DFT results

When Zn2GeSiN4 (Pc) is calculated with DFT (PBE), the a-axis lattice constant is 5.165 angstrom, the b-axis lattice constant is 6.411 angstrom, the c-axis lattice parameter is 5.397 angstrom, the density is 5.342 g/cc, the ⟨d$_{NN}$⟩ is 1.864 angstrom and the interaxial angle β in the conventional cell is 90.01 °.

When RbLi₂H₃ (#164) is calculated with r2SCAN meta-GGA, the computed maximum bandgap in the neighbourhood of the Fermi energy is 2.863 eV and the computed E$_{gap}$ (HOMO-LUMO) is 2.863 eV.

We ran DFT (PBE) on Sn4GeSeTe4 (Cm) and found that its computed E$_{gap}$ (HOMO-LUMO) is 0.148 eV.

When F substituting for O (site 2 of 4) in PbCaTi2O6 (Pmm2) (8.33% F) is calculated with DFT (PBEsol) (remark: doubtful: the cells may differ in a second way, such as a distortion that only some of them made, so their differences needn't come from the stated change), the computed maximum bandgap in the neighbourhood of the Fermi energy is 2.014 eV.

We ran optB86b-vdW on In substituting for Si in a sheet of SiTe2 (25% In) and found that its mean density of states in a window of roughly ±0.4 eV centred on E$_F$ is 0.462 states/eV per atom.

We ran DFT (PBEsol) on the (010) surface of B4N3P (Cm) (6.8 Å film) (remark: doubtful: it includes the strain energy of another functional's geometry) and found that its surface energy γ is 1.28 J m-2.

We ran DFT (PBE) on ordered AlSb$_{0.5}$As$_{0.5}$ (P-4m2) and found that its computed energy band gap is 0.71 eV.

We ran DFT (PBEsol) on a neutral O interstitial in wurtzite AlN (P63mc) (36-atom cell, N-rich) (remark: doubtful) and found that its E$_f$ is 1.21 eV.

We ran r2SCAN meta-GGA on a Hf dopant on a Ti site (HfTi) in cubic TiH$_2$ (1 of 16 replaced) and found that its mean density of states in a window of roughly ±0.4 eV centred on E$_F$ is 0.447 states/eV per atom.

When a neutral vacant Mg site (VMg) in ordered Mg$_{0.5}$Zn$_{0.5}$O (Cmmm) (32-atom supercell, referenced to the pure elements) is calculated with SevenNet-0 (machine-learned potential), the E$_f$ is 7.56 eV.

We ran DFT (PBEsol) on Ge2ZrTiO6 (I4mm) and found that its formation energy from the elements is -2.27 eV/atom.

We ran vdW-DF on the (11-20) surface of MoSiC2 (P3m1) (9.4 Å film) and found that its mean density of states in a window of roughly ±0.2 eV centred on E$_F$ is 0.405 states/eV per atom.

When a (100) film of SiO2 (about 10 Å thick, with S for the outermost O) is calculated with DFT (PBEsol), the VBM depth below vacuum is 4.39 eV.

We ran PET-MAD-S 1.6 (machine-learned potential) on MgZnTe2 (P3m1) and found that its formation energy from the elements is -0.82 eV/atom.

We ran DFT (PBEsol) on a neutral vacant Mn site (VMn) in a sheet of H$_2$MnO$_2$ (35 atoms per supercell) (remark: not the ground state) and found that its electron affinity (EA) is 2.20 eV.

When ordered Cd$_{0.5}$Zn$_{0.5}$Br$_2$ (C2/m) is calculated with HSE06@PBE, the computed energy band gap is 3.93 eV.

When B2 AlRu (Pm-3m) is calculated with DFT (PBEsol) (remark: doubtful: it includes the strain energy of another functional's geometry), the formation energy from the elements is -0.63 eV/atom. As measured, it has a formation enthalpy of -124.1 kJ/mol (powder, direct synthesis calorimetry).

When the (11-20) surface of MgY2C2 (P-6m2) (7.5 Å film) is calculated with PET-OMat-S (machine-learned potential), the surface energy γ is 0.91 J m-2.

When orthorhombic PtSi (Pnma) is calculated with DFT (PBEsol) (remark: doubtful: it includes the strain energy of another functional's geometry), the formation energy from the elements is -0.71 eV/atom. Experimentally, it has a formation enthalpy of -120 kJ/mol (298.15 K).

When SrGaGeH (P3m1) is calculated with DFT (PBEsol), the computed maximum bandgap in the neighbourhood of the Fermi energy is 0.406 eV and the computed E$_{gap}$ (HOMO-LUMO) is 0.406 eV.

When the (100) facet of NaPd$_3$ (I4/mmm) (film thickness 3.9 Å) is calculated with PET-OMat-S (machine-learned potential), the surface energy γ is 0.65 J m-2.

When CdZn$_2$S$_2$Se (P3m1) is calculated with DFT (PBEsol), the mean atomic volume is 22.0 Å^3/atom.

We ran PW91 on a neutral interstitial H atom (H$_\text{i}$) in zinc blende Si$_{0.5}$Ge$_{0.5}$ (54 atoms per supercell) (remark: doubtful: the moment doesn't fit the electron count, so bands are partly filled on this k-mesh) and found that its net μ$_{spin}$ per cell is 0.592 μB and its largest local magnetic moment (spin contribution) is 0.051 μB.

We ran HSE06 hybrid DFT on Cs$_2$InBiBr$_4$Cl$_2$ (I4/mmm) and found that its computed energy band gap is 1.38 eV.